cubic FeTiTe in F-43m / HSE06 / calculated least direct gap 2.64 eV / calculated band gap with spin-orbit coupling 2.02 eV
monoclinic Ba3GeCl2 in C2/m / r2SCANh / calculated least direct gap 0.77 eV / density 4.14 g/cm³ / energy above competing phases 21 meV/atom
orthorhombic Rb2MoS4 in Pnma / HSE06 / calculated least direct gap 2.36 eV / calculated band gap with spin-orbit coupling 2.36 eV
monazite-type SmPO4 / HSE06 (remark: 4f levels left out) / calculated least direct gap 7.64 eV
trigonal CdZn4S5 in P3m1 / HSE06 / calculated least direct gap 2.59 eV / calculated band gap with spin-orbit coupling 2.56 eV / density 4.22 g/cm³ / energy above competing phases 21 meV/atom; vs observed: CdZn4S5 (alloy, F-43m): band gap 3.25 eV (film, 190 nm, optical absorption)
orthorhombic Hg2BeTe3 in Cmc21 / HSE06 / calculated least direct gap 1.16 eV / calculated band gap with spin-orbit coupling 0.86 eV
rhombohedral Mg3MoO6 in R-3 / HSE06 / calculated least direct gap 3.96 eV
monoclinic Be2Sn2AsP3 in C2 / HSE06 / calculated least direct gap 1.62 eV
defect chalcopyrite ZnGa2S4 in I-4 / HSE06 / calculated least direct gap 3.55 eV / calculated band gap with spin-orbit coupling 3.51 eV
trigonal Ba3CdNb2O9 in P-3m1 / HSE06 / calculated least direct gap 4.63 eV / calculated band gap with spin-orbit coupling 4.46 eV
trigonal SrBi2O6 in P-31m / HSEsol / calculated least direct gap 3.15 eV / calculated band gap with spin-orbit coupling 3.05 eV / density 7.16 g/cm³ / energy above competing phases 26 meV/atom; vs observed: optical gap 1.93 eV (diffuse reflectance)
pyrochlore Y2Hf2O7 in Fd-3m / HSE06 / calculated least direct gap 4.81 eV